RhSn2 (Cmce) (+2% biaxial strain in the (010) plane, other dimensions held) was studied in HSE12, where its calculated band gap equals 0.00 eV. In the lab, unstrained RhSn2 (C16, I4/mcm) shows a band gap of 0 eV (a metal, no gap). Within r2SCAN, Nb7C2N5 (Immm, no. 71) (Immm-ordered, unlike-pair fraction 43%) is found to have a formation energy of -1.05 eV per atom. Zn4CuMgO6 (P3, no. 143) was studied in HSE06 (remark: doubtful), where its calculated band gap equals 2.43 eV. NbTe (P63/mmc) was studied in vdW-DF3-opt1, where its density of states within about 0.2 eV of the Fermi level equals 0.718 states/eV per atom and its mean Fermi velocity equals 4.477 10⁵ m/s. HfPd2NiGe2 (P-4m2) was studied in OFR2, where its calculated band gap equals 0.00 eV. Al2SrRa2As4 (C2/m, no. 12) was studied in PET-MAD-S 1.6 (machine-learned potential), where its bulk modulus equals 37 GPa. Within r²SCAN+SOC, Cd6ZnBa (P4/mmm, no. 123) (+2% biaxial strain in (110), no Poisson relaxation) is found to have a calculated band gap of 0.00 eV. Within LDA, Mg5ZnSSe5 (R3) is found to have a bulk modulus of 56 GPa. Within rev-vdW-DF2, Al2Ca2Te5 (P-3m1, no. 164) (under biaxial strain of +0.8% in the (0001) plane) is found to have an energy relative to the unstrained cell of 0.846 meV/atom and a mean in-plane stress, positive in tension of 0.526 GPa. WO3 (Pm-3m) (at 10 GPa) was studied in PBEsol (remark: doubtful), where its hole mass (harmonic mean over directions) equals 1.652 m_e. TaSc2N3O (Immm, no. 71) was studied in HSE06, where its volume equals 12.5 Å³ per atom. SnBa4Br10 (I4/m, no. 87) was studied in r2SCAN, where its calculated band gap equals 3.87 eV. OsCdBr6 (R-3, no. 148) was studied in vdW-DF-cx, where its formation energy equals -0.58 eV per atom. Within PBEsol, GaSr2P2O8F2 (P2_1/c, no. 14) (under biaxial strain of +1.5% in the (001) plane) is found to have a volume of 13.0 Å³ per atom. Within PET-OMat-S (machine-learned potential), IrNa2F6 (P-31m, no. 162) (pressure: 7.5 GPa) is found to have a volume of 12.3 Å³ per atom. Within r2SCAN, Sn4Pb4SeTe7 (R3m, no. 160) (pressure: 3 GPa) is found to have a change in volume of -5.684 %. ZnO (P3m1) (+3.6% biaxial strain in the (0001) plane) was studied in PBEsol, where its calculated smallest direct gap equals 0.628 eV. Measurements on unstrained ZnO (wurtzite, P63mc) find a band gap of 3.37 eV (bulk). Within optB88-vdW, Cs4Pd2Te3Se (C2/m) (Cm order with 0% unlike pairs) (remark: doubtful: it includes the strain energy of another functional's geometry) is found to have an energy relative to the Pm order of 1.990 meV/atom. W7BaO9 (P4/mmm, no. 123) was studied in r2SCAN, where its volume equals 12.0 Å³ per atom. Ni3Pd2PtFe4 (P4mm, no. 99) was studied in BLYP, where its calculated band gap equals 0.00 eV. Ni2PdPtMn2 (P4/mmm, no. 123) was studied in PET-OMat-S (machine-learned potential), where its lowest optical phonon at the zone centre (negative if imaginary) equals 75.25 cm⁻¹. SnPb5S3Te3 (P3m1, no. 156) (under uniaxial strain of +2.4% in the [0001] direction) was studied in B3LYP, where its calculated band gap equals 1.16 eV. Ga6InP4Sb3 (Cm, no. 8) (uniaxially strained by +1.5% along [010], zero transverse strain) was studied in r²SCANh, where its calculated smallest direct gap equals 0.819 eV and its median energy of the optical transitions equals 4.287 eV. Within r2SCAN, NiCoCaGe2 (I-4m2, no. 119) (-3% biaxial strain in (001), no Poisson relaxation) is found to have a magnetic moment of 0.19 μB per atom. Within WC, Ca2Lu2O5 (P4/mmm) (remark: doubtful) is found to have a hole mass (harmonic mean over directions) of 1.815 m_e. ZrTe (P-6m2) (-3% uniaxial strain along [1-100]) was studied in PBEsol, where its volume equals 23.1 Å³ per atom. Experimentally, unstrained ZrTe (P-6m2) has a volume of 23.68 Å³/atom (diffraction). Within r2SCAN, TaWMo2Co12 (P-6m2) (+1% biaxial strain in the (0001) plane) is found to have a density of states within about 0.4 eV of the Fermi level of 0.660 states/eV per atom, a spin polarisation near the Fermi level of -4.23 %, a largest spin moment on one atom of 0.656 μB, an energy relative to the unstrained cell of 3.683 meV/atom and a mean in-plane stress, positive in tension of 5.480 GPa. Within HSE06, Zr4TiHfSi4 (P4/m, no. 83) (under biaxial strain of +1% in the (001) plane) is found to have a volume of 18.2 Å³ per atom. Sn2CdPb2S5 (R-3m, no. 166) (+1% biaxial strain in (0001), no Poisson relaxation) was studied in PET-OMat-S (machine-learned potential), where its energy relative to the unstrained cell equals 1.847 meV/atom and its mean in-plane stress, positive in tension equals 1.164 GPa. Fe2MoCrTi4 (P4/mmm, no. 123) was studied in PBEsol, where its bulk modulus equals 193 GPa. Within PET-OMat-S (machine-learned potential), Ga2ZnNi9 (P4/mmm, no. 123) is found to have a volume of 11.4 Å³ per atom. C3H6NSb (C2/c, no. 15) (pressure: 1 GPa) was studied in rVV10, where its calculated band gap equals 3.33 eV.